Simulation summary

According to DFT-PBEsol, CrB-type CaSi (space group Cmcm) (-1% uniaxial strain along [100]) has a volume of 22.9 Å3/atom. When unstrained CaSi (Cmcm) is measured, the volume is 24.22 Å³/atom (diffraction).
At the DFT (r2SCAN) level, Rb2SeBr4I2 (space group C2/m) shows a volume of 36.7 Å3/atom.
According to DFT (LDA), AgSbF6 (space group R-3) (at 6 GPa) has a volume of 12.2 Å3/atom. When AgSbF6 (Ia-3) at ambient pressure is measured, the volume is 14.70 Å³/atom (diffraction).
At the DFT (LDA) level, TiAuZn2 (space group P4/mmm) shows a volume of 14.8 Å3/atom.
At the DFT (r2SCAN) level, In5AlSb4As2 (space group P3m1) shows a volume of 32.0 Å3/atom.
According to HISS+SOC, Ga5P4Sb (space group R3m) has a volume of 21.5 Å3/atom.
According to hybrid DFT (HSE06), Au (ε_[001] = -1.5%, uniaxial) has a volume of 17.5 Å3/atom. In the lab, unstrained Au (Fm-3m) shows a volume of 16.96 Å³/atom (diffraction).
At the DFT-PBEsol level, Bi2PbSnO6 (space group R-3) shows a volume of 16.2 Å3/atom.